Computed values

| Compound | Space group | System | lab value | Theory | Remark | Result |
|---|---|---|---|---|---|---|
| HgZnSeS | R3m, No. 160 | - | - | a photovoltaic cell's simulation (drift-diffusion, with HSE06's gap and AMSET on r2SCAN's bands) | - | PCE under the lamp 11.6 %; fill factor under lamp illumination 65 %; short-circuit current per unit incident power under lamp illumination 448 mA/W; PV cell open circuit voltage under lamp irradiation 0.40 V |
| Ti4H5 | P-42m, No. 111 | - | - | the RPA on formation and cohesion (on r2SCAN's orbitals) | from hcp Ti | compound formation energy from RPA total energies -0.38 eV per atom |
| Hf2TiN3 | P63/mmc | - | - | r²SCAN | - | bulk elastic modulus 269 GPa |
| ZrNiSi2 | Cmcm, No. 63 | - | - | r²SCAN | - | bulk elastic modulus 169 GPa |
| C11H15BF2 | P-1, No. 2 | - | - | G0W0 from r2SCAN, before the exciton | - | theoretical G0W0 band gap without excitonic effects 5.99 eV |
| MoO(PO4) | Cc, No. 9 | transition: Néel | MoO(PO4) (P4/n): Curie-Weiss temperature -6 K (give or take 1, along c, from the magnetic susceptibility, on a single crystal) | HSE06 fit to orders | - | Néel temperature in the mean-field approximation from a fit to HSE06 energies of magnetic configurations 26 K; Curie-Weiss temperature from HSE06 energy mapping -30 K; spin-wave bandwidth (HSE06, total-energy mapping) 14 meV; spin-wave velocity (HSE06, total-energy mapping) 7.0 km s⁻¹ |
| LaAsTe | Pnma, No. 62 | - | - | r²SCAN | - | ΔHf -1.50 eV per atom |
| Cd5TeS4 | P3m1, No. 156 | - | - | r2SCAN+rVV10 | - | ΔHf -0.70 eV per atom |
| KClO4 | Pnma | - | - | AFQMC on the volume (against r2SCAN) | - | relative AFQMC correction to the equilibrium volume -2.9 % |
| HfTi2C3 | Immm | (103) surface | - | r²SCAN | - | surface energy 1.77 J/m² |
| Ga2TeSe2 | I41md, No. 109 | - | - | HSE06 | - | theoretical direct band gap 2.68 eV; theoretical fundamental gap including spin–orbit effects 2.42 eV |
| NdCo2Ga5 | Immm, No. 71 | (010) face, no spin | - | r²SCAN | - | electron work function 4.12 eV |